lead(II) chloride (PbCl2), two-dimensional crystal
functional: DFT (PBEsol)
electron affinity: 4.50 eV

RuNiSnSi in Pmn21
functional: SevenNet-l3i5 (machine-learned potential)
E_form: -0.39 eV/atom

Sc2InN3 (0 1 0) in No. 71, 9.1 Å film
functional: DFT (PBE)
valence band maximum below the vacuum level: 3.86 eV

Ge3Si3N8 in Pm
functional: DFT (PBE)
a-axis length: 7.905 Å
cell length b: 3.026 Å
lattice parameter c: 7.909 Å

NiAs2O6 (11-20) in No. 162, 4.9 Å film
functional: DFT (PBE)
remark: doubtful
computed electronic band gap: 0.79 eV

tr3-calcium disilicide (10-11), 19.4 Å film
functional: DFT (PBEsol)
electron work function: 3.89 eV

LuScGa2O6 in No. 164
functional: DFT (PBE)
electron band mass: 0.35 m₀

PtSn4 in No. 68
functional: DFT (PBE)
volume per atom: 24.8 Å^3/atom
observed: volume 23.39 Å³/atom (diffraction)

InAl2PAs2 (1 0 0) in No. 119, 8.1 Å film
functional: DFT (PBEsol)
average nearest-neighbour interatomic distance: 2.431 Å
slab thickness between the outermost nuclei: 6.718 Å
smallest interatomic separation: 2.342 Å

YCI in No. 12, neutral yttrium vacancy, 24-atom cell
functional: PBE+D3(BJ)
mean outward displacement of first-shell atoms from the defect site: 0.115 Å
maximum atomic displacement in the host lattice: 0.184 Å

Al2TeSe, sheet
functional: PBEsol+D3(BJ)
remark: doubtful
valence band maximum below the vacuum level: 4.63 eV

graphite (C) in P63/mmc, sheet, 4 layers
functional: DFT-LDA
electron affinity: 4.74 eV
observed: C (graphite, P63/mmc): electron affinity 4.6 eV (approximate value)

In2GaAlSb2As2 in No. 25
functional: RPBE
volume per atom: 30.6 Å^3/atom

NiCu in No. 12
functional: PET-OMat-S (machine-learned potential)
volume per atom: 11.2 Å^3/atom

epsilon-iron monosilicide in No. 198, neutral iron vacancy, 32-atom cell
functional: DFT (PBEsol)
net spin magnetization integrated over the cell: 1.998 Bohr magnetons
maximum atom-resolved spin moment: 0.518 Bohr magnetons

Ge3Si in P3m1, B substituting for Si (site 1 of 2), 1 in 8
functional: DFT-LDA
remark: doubtful: it includes the strain energy of another functional's geometry
substitutional energy: 0.88 eV

SbTaSe4 in No. 8
functional: DFT-LDA
volume per atom: 23.7 Å^3/atom

PdNiGeSi in No. 31
functional: RPBE
DOS within ~0.2 eV of EF: 0.278 states/eV per atom

La2Hf3CN4 in R-3m, O substituting for N (site 2 of 2), 8.33% O
functional: DFT (PBE)
DOS within ~0.4 eV of EF: 0.240 states/eV per atom

MgZr in R-3m, (11-20) surface, 10.6 Å film
functional: r2SCAN meta-GGA
electron work function: 3.40 eV

zinc sulphide (ZnS) in No. 160, silver-for-zinc substitution (site 3 of 4), 1 in 16
functional: DFT (PBE)
remark: doubtful: it includes the strain energy of another functional's geometry
substitutional energy: 2.27 eV

Mo4GaS8 in No. 216
functional: DFT (PBEsol)
volume per atom: 17.4 Å^3/atom
observed: volume 17.77 Å³/atom (diffraction)

W4Mo (1 0 0) in No. 12, 6.4 Å film
functional: DFT-LDA
DOS within ~0.2 eV of EF: 1.003 states/eV per atom

In2GaAl2As5 in R3m
functional: DFT (PBEsol)
volume per atom: 24.9 Å^3/atom

LaYAl2O6 in No. 155, neutral yttrium vacancy, 40-atom cell
functional: r2SCAN meta-GGA
net spin magnetization integrated over the cell: 3 Bohr magnetons
maximum atom-resolved spin moment: 0.378 Bohr magnetons

BiSb7Te12 in R3m
functional: PET-OMat-S+D3(BJ) (machine-learned potential)
E_form: -0.14 eV/atom

rutile titanium dioxide (1 1 0), 9.7 Å film
functional: SevenNet-0+D3(BJ) (machine-learned potential)
γ_surf: 1.06 J/m²
observed: TiO2 (rutile, P42/mnm): mean surface energy 2.2 J/m² (surface enthalpy)

Ga4Al4As3Sb5 in P1
functional: DFT (PBE)
a-axis length: 4.261 Å
cell length b: 7.392 Å
lattice parameter c: 14.66 Å

dicalcium nitride (Ca2N) in No. 166, (11-20) facet, 8.9 Å film
functional: DFT (PBEsol)
electron work function: 2.36 eV
observed: Ca2N (R-3m): work function 2.6 eV (plane perpendicular to the anionic electron layer)

SrLaPd4As4 (0 1 0) in No. 12, 8.6 Å film
functional: DFT (PBEsol)
computed electronic band gap: 0.00 eV

Ga2AlAs3 (0 1 0) in No. 44, 6.0 Å film
functional: HSE06@PBE
electron affinity: 4.71 eV

SiSn (11-20) in No. 156, 6.4 Å film, hydrogen-capped
functional: DFT (PBEsol)
electron affinity: 3.32 eV